Within r2SCAN, Ga4Al2N5As [Cm] is found to have a volume per atom of 12.7 Å3/atom.
MnAl2TiO6 [R3] (+0.5% biaxial strain in the (0001) plane) was studied in rigid-ion Morse (force field) (remark: not the ground state), where its volume per atom equals 9.7 Å3/atom.
PF3 (phosphorus trifluoride) [Ama2] (-1.5% isotropic strain within the (100) plane) was studied in rev-vdW-DF2, where its volume per atom equals 16.5 Å3/atom.
AuVS2 [R-3m] (15 GPa) was studied in PBEsol, where its volume per atom equals 14.5 Å3/atom. In experiments on AuVS2 (P63/mmc) at ambient pressure, the volume is 16.49 Å³/atom (diffraction).
C3H6N8 [P-1] was studied in PET-OMat-S+D3(BJ) (machine-learned potential), where its volume per atom equals 8.7 Å3/atom. Measurements on it find a volume of 8.57 Å³/atom (150 K, diffraction).
rutile-type palladium(II) fluoride [P42/mnm] (initially in the rutile phase) was studied in LDA, where its volume per atom equals 12.8 Å3/atom. In experiments on it, the volume is 13.64 Å³/atom (diffraction).
Within PBEsol, BaY2Hg4 [Immm] is found to have a volume per atom of 26.8 Å3/atom.
K3MnCl5 [I4/mcm] (ferromagnetic order) was studied in PBEsol, where its volume per atom equals 27.5 Å3/atom.
PtAg3 [Pm-3m] (8 GPa) was studied in PET-OMat-S (machine-learned potential), where its volume per atom equals 16.1 Å3/atom.
Sr4AgAu2Bi [R-3m] was studied in PET-OMat-S (machine-learned potential), where its volume per atom equals 31.4 Å3/atom.
Nb2Mn [I4/mmm] was studied in PBEsol, where its volume per atom equals 15.2 Å3/atom.
Within PBEsol, CsVN2 [Fd-3m] is found to have a volume per atom of 17.8 Å3/atom.
Sr2HfNbS6 [P4/mmm] was studied in r2SCAN, where its volume per atom equals 23.4 Å3/atom.
Within LDA, Sc2FeCo3 [R-3m] (-1.6% isotropic strain within the (0001) plane) (remark: doubtful) is found to have a volume per atom of 12.3 Å3/atom.
Within r2SCAN, Li3BiO4 [I-43m] is found to have a volume per atom of 10.2 Å3/atom.
Ru3PtAl4 [R-3m] was studied in r2SCAN, where its volume per atom equals 13.4 Å3/atom.
Within PET-OMat-S (machine-learned potential), Sr2MgO2I2 [C2/m] (-1% isotropic strain within the (001) plane) is found to have a volume per atom of 25.4 Å3/atom.
Sc3Rh2Pt [P4/mmm] was studied in HSE03, where its volume per atom equals 16.9 Å3/atom.
Within r2SCAN0, BaSrAgBi [F-43m] is found to have a volume per atom of 34.9 Å3/atom.
BePb3S3Se [Pmmm] was studied in r2SCAN, where its volume per atom equals 24.2 Å3/atom.
BaHgAsF [P4/nmm] (1.5 GPa) was studied in vdW-DF3-opt2, where its volume per atom equals 22.4 Å3/atom.
Within PET-OMat-S (machine-learned potential), La2Sb [I4/mmm] (+1.2% isotropic strain within the (001) plane) is found to have a volume per atom of 33.4 Å3/atom. When unstrained La2Sb (I4/mmm) is measured, the volume is 32.32 Å³/atom (diffraction).
TaNbWMo [F-43m] was studied in r2SCAN, where its volume per atom equals 16.7 Å3/atom.
Within PBEsol, YCo3 [R-3m] is found to have a volume per atom of 13.9 Å3/atom. Experiment gives YCo3 (R-3m) a volume of 14.79 Å³/atom (diffraction).